DFT results

formula & symmetry & system & functional & remark & highest phonon wavenumber at q = 0 (without LO–TO splitting) [cm^-1] & measured \\
\hline
SrInN & P4/nmm & - & HSE12s & without LO-TO splitting & 641 & - \\
Te & P3121 & under uniaxial strain of -0.5% in the [0001] direction & DFT (PBEsol) & doubtful: it relaxed to a cell whose proportions differ from the given one's by over 8%; without LO-TO splitting & 126 & unstrained Te (P3221): highest zone-centre phonon 141 cm⁻¹ (Raman at room temperature) \\